When ScInN2 [R3m] (-0.8% biaxial strain in the (0001) plane) is calculated with GGA-PBEsol, the elastic stiffness constant C33 is 240.1 GPa, the elastic stiffness constant C44 is 32.54 GPa, the energy relative to the unstrained structure is 1.669 meV/atom, the avg. in-plane stress (+ = tension) is -2.220 GPa, the Poisson's ratio ν_H in the Hill approximation is 0.362 and the polycrystalline longitudinal elastic wave velocity v_l is 6.255 km s⁻¹.
We ran r²SCAN on LaCd2Ge2 [P-3m1] and found that its elastic stiffness constant C33 is 96.03 GPa, its elastic stiffness constant C44 is 17.72 GPa, its orientationally averaged unscreened plasma frequency is 4.584 eV, its intraband plasma frequency ω_p (E ∥ ab) is 4.540 eV, its Drude ħω_p (c-axis component) is 4.669 eV and its ρ_0λ averaged over transport directions is 16.12 10⁻¹⁶ Ω m².
When Sc4C3 [R-3m] is calculated with GGA-PBEsol, the elastic stiffness constant C33 is 184.5 GPa, the elastic stiffness constant C44 is 54.12 GPa, the Poisson's ratio ν_H in the Hill approximation is 0.348, the polycrystalline longitudinal elastic wave velocity v_l is 7.376 km s⁻¹, the v_t (polycrystal) is 3.559 km s⁻¹ and the elastic Debye temperature θ_D is 476.1 K.
We ran GGA-PBEsol on Au2CuAl [I-4m2] and found that its elastic stiffness constant C33 is 219.1 GPa, its elastic stiffness constant C44 is 44.91 GPa, its orientationally averaged unscreened plasma frequency is 6.491 eV, its intraband plasma frequency ω_p (E ∥ ab) is 6.973 eV, its Drude ħω_p (c-axis component) is 5.398 eV and its ρ_0λ averaged over transport directions is 12.07 10⁻¹⁶ Ω m².
We ran GGA-PBEsol on beta-cristobalite SiO2 [I-42d] (8 GPa) and found that its elastic stiffness constant C33 is 134.8 GPa, its elastic stiffness constant C44 is 41.90 GPa, its Poisson's ratio ν_H in the Hill approximation is 0.242, its polycrystalline longitudinal elastic wave velocity v_l is 5.729 km s⁻¹, its v_t (polycrystal) is 3.343 km s⁻¹ and its elastic Debye temperature θ_D is 486.8 K. When SiO2 (amorphous) at ambient pressure is measured, the Poisson's ratio is 0.17 (glass) and the Debye temperature is 495 K (from elastic constants). When SiO2 (amorphous, fused quartz) at ambient pressure is measured, the longitudinal speed of sound is 5.96 km/s and the transverse speed of sound is 3.767 km/s (ultrasonic).
When Ta3Ru2Ga [P4/mmm] is calculated with r²SCAN, the elastic stiffness constant C33 is 279.9 GPa, the elastic stiffness constant C44 is 67.64 GPa, the orientationally averaged unscreened plasma frequency is 4.168 eV, the intraband plasma frequency ω_p (E ∥ ab) is 4.758 eV, the Drude ħω_p (c-axis component) is 2.612 eV and the ρ_0λ averaged over transport directions is 13.61 10⁻¹⁶ Ω m².
We ran GGA-PBEsol on InAlN2 [I-42d] and found that its elastic stiffness constant C33 is 219.3 GPa, its elastic stiffness constant C44 is 123.8 GPa, its Poisson's ratio ν_H in the Hill approximation is 0.288, its H_V (empirical estimate) is 12.47 GPa, its polycrystalline longitudinal elastic wave velocity v_l is 7.066 km s⁻¹ and its v_t (polycrystal) is 3.859 km s⁻¹.
When CdZnS2 [P-4m2] is calculated with GGA-PBEsol, the elastic stiffness constant C33 is 92.95 GPa, the elastic stiffness constant C44 is 33.69 GPa, the Poisson's ratio ν_H in the Hill approximation is 0.344, the polycrystalline longitudinal elastic wave velocity v_l is 4.713 km s⁻¹, the v_t (polycrystal) is 2.299 km s⁻¹ and the elastic Debye temperature θ_D is 274.9 K.
We ran GGA-PBEsol on PdZnF6 [R-3] and found that its elastic stiffness constant C33 is 93.19 GPa, its elastic stiffness constant C44 is 44.06 GPa, its Poisson's ratio ν_H in the Hill approximation is 0.219, its polycrystalline longitudinal elastic wave velocity v_l is 3.939 km s⁻¹, its v_t (polycrystal) is 2.362 km s⁻¹ and its elastic Debye temperature θ_D is 338.4 K.
We ran GGA-PBEsol on Zr2NbCN2 [P3m1] and found that its elastic stiffness constant C33 is 465.4 GPa, its elastic stiffness constant C44 is 207.3 GPa, its orientationally averaged unscreened plasma frequency is 6.477 eV, its intraband plasma frequency ω_p (E ∥ ab) is 6.587 eV, its Drude ħω_p (c-axis component) is 6.251 eV and its ρ_0λ averaged over transport directions is 9.464 10⁻¹⁶ Ω m².
We ran r²SCAN on Ru2Ti3 [I4/mmm] and found that its elastic stiffness constant C33 is 336.2 GPa, its elastic stiffness constant C44 is 90.10 GPa, its Poisson's ratio ν_H in the Hill approximation is 0.276, its polycrystalline longitudinal elastic wave velocity v_l is 6.559 km s⁻¹, its v_t (polycrystal) is 3.648 km s⁻¹ and its elastic Debye temperature θ_D is 492.5 K.
We ran GGA-PBEsol on YScInN3 [P3m1] and found that its elastic stiffness constant C33 is 343.3 GPa, its elastic stiffness constant C44 is 89.12 GPa, its Poisson's ratio ν_H in the Hill approximation is 0.260, its polycrystalline longitudinal elastic wave velocity v_l is 7.172 km s⁻¹, its v_t (polycrystal) is 4.085 km s⁻¹ and its elastic Debye temperature θ_D is 579.9 K.
When D022 TaAl3 is calculated with GGA-PBEsol, the elastic stiffness constant C33 is 291.1 GPa, the elastic stiffness constant C44 is 109.8 GPa, the highest Gamma-point phonon wavenumber of the calculated cell is 397.8 1/cm, the Poisson's ratio ν_H in the Hill approximation is 0.188, the polycrystalline longitudinal elastic wave velocity v_l is 6.400 km s⁻¹ and the v_t (polycrystal) is 3.966 km s⁻¹.
We ran LDA on IrHg2 [P4/mmm] and found that its elastic stiffness constant C33 is 264.2 GPa, its elastic stiffness constant C44 is 76.37 GPa, its Poisson's ratio ν_H in the Hill approximation is 0.325, its polycrystalline longitudinal elastic wave velocity v_l is 3.686 km s⁻¹, its v_t (polycrystal) is 1.877 km s⁻¹ and its elastic Debye temperature θ_D is 228.9 K.
When TiWCo6 [P-6m2] is calculated with GGA-PBEsol, the elastic stiffness constant C33 is 539.7 GPa, the elastic stiffness constant C44 is 127.4 GPa, the Poisson's ratio ν_H in the Hill approximation is 0.278, the polycrystalline longitudinal elastic wave velocity v_l is 6.543 km s⁻¹, the v_t (polycrystal) is 3.628 km s⁻¹ and the elastic Debye temperature θ_D is 540.1 K.
We ran GGA-PBEsol on GaScN2 [R-3m] and found that its elastic stiffness constant C33 is 449.3 GPa, its elastic stiffness constant C44 is 112.7 GPa, its Poisson's ratio ν_H in the Hill approximation is 0.250, its polycrystalline longitudinal elastic wave velocity v_l is 8.261 km s⁻¹, its v_t (polycrystal) is 4.770 km s⁻¹ and its elastic Debye temperature θ_D is 724.3 K.
When GaBP2 [P-4m2] is calculated with GGA-PBEsol, the elastic stiffness constant C33 is 227.7 GPa, the elastic stiffness constant C44 is 99.95 GPa, the Poisson's ratio ν_H in the Hill approximation is 0.212, the H_V (empirical estimate) is 12.63 GPa, the polycrystalline longitudinal elastic wave velocity v_l is 7.735 km s⁻¹ and the v_t (polycrystal) is 4.678 km s⁻¹.
When LaRu2P2 [I4/mmm] is calculated with GGA-PBEsol, the elastic stiffness constant C33 is 108.0 GPa, the elastic stiffness constant C44 is 65.25 GPa, the Poisson's ratio ν_H in the Hill approximation is 0.247, the polycrystalline longitudinal elastic wave velocity v_l is 5.366 km s⁻¹, the v_t (polycrystal) is 3.110 km s⁻¹ and the elastic Debye temperature θ_D is 399.2 K.
We ran GGA-PBEsol on wurtzite BP (16 GPa) and found that its elastic stiffness constant C33 is 570.3 GPa, its elastic stiffness constant C44 is 141.5 GPa, its Poisson's ratio ν_H in the Hill approximation is 0.187, its polycrystalline longitudinal elastic wave velocity v_l is 11.98 km s⁻¹, its v_t (polycrystal) is 7.436 km s⁻¹ and its elastic Debye temperature θ_D is 1109 K. In experiments on BP (F-43m) at ambient pressure, the Poisson's ratio is 0.19 and the Debye temperature is 950 K (calorimetric, T→0 limit from published cryogenic heat capacities).
When CoCuAl3 [P3m1] is calculated with r²SCAN, the elastic stiffness constant C33 is 302.2 GPa, the elastic stiffness constant C44 is 90.68 GPa, the orientationally averaged unscreened plasma frequency is 4.749 eV, the intraband plasma frequency ω_p (E ∥ ab) is 5.143 eV, the Drude ħω_p (c-axis component) is 3.841 eV and the ρ_0λ averaged over transport directions is 15.51 10⁻¹⁶ Ω m².
When Ti2NbCN2 [P3m1] is calculated with r²SCAN, the elastic stiffness constant C33 is 516.7 GPa, the elastic stiffness constant C44 is 212.2 GPa, the Poisson's ratio ν_H in the Hill approximation is 0.229, the polycrystalline longitudinal elastic wave velocity v_l is 9.396 km s⁻¹, the v_t (polycrystal) is 5.568 km s⁻¹ and the elastic Debye temperature θ_D is 849.0 K.
When GaAlN2 [P4/mmm] (-1.2% isotropic strain within the (001) plane) is calculated with GGA-PBEsol, the elastic stiffness constant C33 is 379.5 GPa, the elastic stiffness constant C44 is 253.9 GPa, the energy relative to the unstrained structure is 3.660 meV/atom, the avg. in-plane stress (+ = tension) is -5.573 GPa, the Poisson's ratio ν_H in the Hill approximation is 0.203 and the polycrystalline longitudinal elastic wave velocity v_l is 9.392 km s⁻¹.
We ran GGA-PBEsol on alpha-LiGaO2 and found that its elastic stiffness constant C33 is 212.5 GPa, its elastic stiffness constant C44 is 53.46 GPa, its Poisson's ratio ν_H in the Hill approximation is 0.246, its polycrystalline longitudinal elastic wave velocity v_l is 6.912 km s⁻¹, its v_t (polycrystal) is 4.012 km s⁻¹ and its elastic Debye temperature θ_D is 641.2 K. In experiments on LiGaO2 (orthorhombic, class 2mm, Pna21), the transverse speed of sound is 3500 m/s (piezoelectrically stiffened shear mode v4D).
When MgB2SnO6 [R-3] is calculated with GGA-PBEsol, the elastic stiffness constant C33 is 189.3 GPa, the elastic stiffness constant C44 is 68.78 GPa, the Poisson's ratio ν_H in the Hill approximation is 0.259, the polycrystalline longitudinal elastic wave velocity v_l is 7.595 km s⁻¹, the v_t (polycrystal) is 4.330 km s⁻¹ and the elastic Debye temperature θ_D is 673.7 K.
When rutile GeO2 is calculated with GGA-PBEsol, the elastic stiffness constant C33 is 533.5 GPa, the elastic stiffness constant C44 is 142.3 GPa, the Poisson's ratio ν_H in the Hill approximation is 0.258, the polycrystalline longitudinal elastic wave velocity v_l is 8.153 km s⁻¹, the v_t (polycrystal) is 4.659 km s⁻¹ and the elastic Debye temperature θ_D is 729.7 K. Experiment gives it a C33 of 599.4 GPa (single crystal, ultrasonics), a C44 of 161.5 GPa (single crystal, ultrasonics), a Poisson's ratio of 0.26 (tetragonal), a longitudinal speed of sound of 8.56 km/s (rutile, 293 K, Hill average of single-crystal elastic constants, ultrasonic pulse), a transverse speed of sound of 4.9 km/s (rutile, 298 K) and a Debye temperature of 773.3 K (rutile, 293 K, from elastic constants, Hill average of single-crystal elastic constants, ultrasonic pulse).
When SiGe [P-6m2] is calculated with GGA-PBEsol, the elastic stiffness constant C33 is 189.8 GPa, the elastic stiffness constant C44 is 43.59 GPa, the Poisson's ratio ν_H in the Hill approximation is 0.221, the H_V (empirical estimate) is 8.468 GPa, the polycrystalline longitudinal elastic wave velocity v_l is 6.301 km s⁻¹ and the v_t (polycrystal) is 3.772 km s⁻¹.
When Hf2TiC3 [P-3m1] is calculated with LDA, the elastic stiffness constant C33 is 497.9 GPa, the elastic stiffness constant C44 is 207.2 GPa, the Poisson's ratio ν_H in the Hill approximation is 0.209, the polycrystalline longitudinal elastic wave velocity v_l is 6.954 km s⁻¹, the v_t (polycrystal) is 4.216 km s⁻¹ and the elastic Debye temperature θ_D is 619.0 K.
We ran GGA-PBEsol on LuOF [R-3m] and found that its elastic stiffness constant C33 is 218.4 GPa, its elastic stiffness constant C44 is 86.63 GPa, its Poisson's ratio ν_H in the Hill approximation is 0.306, its polycrystalline longitudinal elastic wave velocity v_l is 5.129 km s⁻¹, its v_t (polycrystal) is 2.712 km s⁻¹ and its elastic Debye temperature θ_D is 390.7 K.
When tetragonal LaVO4 is calculated with GGA-PBEsol, the elastic stiffness constant C33 is 296.9 GPa, the elastic stiffness constant C44 is 34.36 GPa, the Poisson's ratio ν_H in the Hill approximation is 0.364, the polycrystalline longitudinal elastic wave velocity v_l is 5.886 km s⁻¹, the v_t (polycrystal) is 2.721 km s⁻¹ and the elastic Debye temperature θ_D is 370.6 K.
When SrHgO2 [R-3m] is calculated with GGA-PBEsol, the elastic stiffness constant C33 is 193.3 GPa, the elastic stiffness constant C44 is 4.39 GPa and the Poisson's ratio ν_H in the Hill approximation is 0.393.
When MgZnO2 [P3m1] (-2% isotropic strain within the (0001) plane) is calculated with GGA-PBEsol, the elastic stiffness constant C33 is 214.7 GPa, the elastic stiffness constant C44 is 35.74 GPa, the energy relative to the unstrained structure is 6.658 meV/atom, the avg. in-plane stress (+ = tension) is -4.233 GPa, the Poisson's ratio ν_H in the Hill approximation is 0.369 and the polycrystalline longitudinal elastic wave velocity v_l is 6.772 km s⁻¹.
When Cs2PtC2 [P-3m1] is calculated with GGA-PBEsol, the elastic stiffness constant C33 is 293.3 GPa, the elastic stiffness constant C44 is 4.76 GPa and the Poisson's ratio ν_H in the Hill approximation is 0.317.